Computed values

Formula  Symmetry  Case  measured  Theory  Remark  Result
YAlN2  Pna21  -  -  an independent-particle absorption spectrum (r2SCAN, shifted to HSE06's gap)  -  calculated blueshift of the optical absorption onset from the electronic band gap 0.57 eV; birefringence (λ = 589 nm) 0.058; refractive index at a wavelength of 589 nm 2.33
CrVO4-type TiPO4  Cmcm  gap: HSE06, wavelength: 193, thickness: 500  -  an independent-particle absorption spectrum (r2SCAN+U, shifted to HSE06's gap)  -  calculated blueshift of the optical absorption onset from the electronic band gap 0.21 eV; refractive index at a wavelength of 193 nm 1.94; birefringence (λ = 193 nm) 0.315
BiAs3Te6  R3m  gap: HSE06, wavelength: 193, thickness: 500  -  an independent-particle absorption spectrum (r2SCAN, shifted to HSE06's gap)  -  calculated blueshift of the optical absorption onset from the electronic band gap 0.05 eV; refractive index at a wavelength of 193 nm 0.94; birefringence (λ = 193 nm) 0.450
AgIn$_{5}$Se$_{8}$  P-42m  -  -  an independent-particle absorption spectrum (r2SCAN, shifted to HSE06's gap)  -  calculated blueshift of the optical absorption onset from the electronic band gap 0.13 eV; birefringence (λ = 589 nm) 0.137; refractive index at a wavelength of 589 nm 2.89
BaZn$_{2}$O$_{3}$  Immm  gap: HSE06, wavelength: 589, thickness: 500  -  an independent-particle absorption spectrum (r2SCAN, shifted to HSE06's gap)  -  calculated blueshift of the optical absorption onset from the electronic band gap 0.60 eV; refractive index at a wavelength of 589 nm 2.05; birefringence (λ = 589 nm) 0.009
ZrSnO4  Cmmm  -  -  an independent-particle absorption spectrum (r2SCAN, shifted to HSE06's gap)  -  calculated blueshift of the optical absorption onset from the electronic band gap 0.71 eV; birefringence (λ = 589 nm) 0.120; refractive index at a wavelength of 589 nm 2.03
Zn2PN3  Cmc21  gap: HSE06, wavelength: 589, thickness: 500  -  an independent-particle absorption spectrum (r2SCAN, shifted to HSE06's gap)  -  calculated blueshift of the optical absorption onset from the electronic band gap 0.88 eV; refractive index at a wavelength of 589 nm 2.18; birefringence (λ = 589 nm) 0.009
CaTi$_{2}$SnO$_{6}$  Pmn2$_{1}$  gap: G0W0, wavelength: 633, thickness: 500  -  an independent-particle absorption spectrum (r2SCAN, shifted to G0W0's gap)  -  calculated blueshift of the optical absorption onset from the electronic band gap 0.54 eV; refractive index at a wavelength of 633 nm 2.41; birefringence (λ = 633 nm) 0.155
KHoO$_{2}$  R-3m  gap: own, wavelength: 589, thickness: 500  -  r2SCAN  4f levels left out  calculated blueshift of the optical absorption onset from the electronic band gap 0.23 eV; calculated Kane energy at the minimum direct band gap 2.43 eV; refractive index at a wavelength of 589 nm 1.84; birefringence (λ = 589 nm) 0.077
AgGaTe2  I-42d  gap: HSE06, wavelength: 440, thickness: 500  refractive index 3 (infrared refractive index), size of the birefringence 0.038 (at 1300 nm)  an independent-particle absorption spectrum (r2SCAN, shifted to HSE06's gap)  -  calculated blueshift of the optical absorption onset from the electronic band gap 0.15 eV; refractive index at a wavelength of 440 nm 2.84; birefringence (λ = 440 nm) 0.391
Pb$_{4}$La$_{2}$O$_{7}$  P-1  -  -  an independent-particle absorption spectrum (r2SCAN, shifted to HSE06's gap)  -  calculated blueshift of the optical absorption onset from the electronic band gap 0.11 eV; birefringence (λ = 589 nm) 0.104; refractive index at a wavelength of 589 nm 2.23
LiCdInSe3  Cm  -  -  an independent-particle absorption spectrum (r2SCAN+rVV10, shifted to HSE06's gap)  -  calculated blueshift of the optical absorption onset from the electronic band gap 0.12 eV; birefringence (λ = 589 nm) 0.043; refractive index at a wavelength of 589 nm 2.66
Rb$_{3}$BiO$_{3}$  P2$_{1}$3  -  -  an independent-particle absorption spectrum (r2SCAN, shifted to HSE06's gap)  -  calculated blueshift of the optical absorption onset from the electronic band gap 0.00 eV; birefringence (λ = 589 nm) 0.000; refractive index at a wavelength of 589 nm 1.84
Be5Te3Se2  C2  gap: HSE06, wavelength: 292, thickness: 500  -  an independent-particle absorption spectrum (r2SCAN, shifted to HSE06's gap)  -  calculated blueshift of the optical absorption onset from the electronic band gap 1.20 eV; refractive index at a wavelength of 292 nm 3.37; birefringence (λ = 292 nm) 0.023
orthorhombic Ba$_{2}$SiO$_{4}$  -  gap: HSE06, wavelength: 589, thickness: 500  refractive index 1.83 (at 589 nm, greatest principal value)  an independent-particle absorption spectrum (r2SCAN, shifted to HSE06's gap)  -  calculated blueshift of the optical absorption onset from the electronic band gap 0.28 eV; refractive index at a wavelength of 589 nm 1.82; birefringence (λ = 589 nm) 0.024
Ca2TmNbO6  Imm2  gap: HSE06, wavelength: 193, thickness: 500  -  an independent-particle absorption spectrum (r2SCAN, shifted to HSE06's gap)  4f levels left out  calculated blueshift of the optical absorption onset from the electronic band gap 0.53 eV; refractive index at a wavelength of 193 nm 2.62; birefringence (λ = 193 nm) 0.445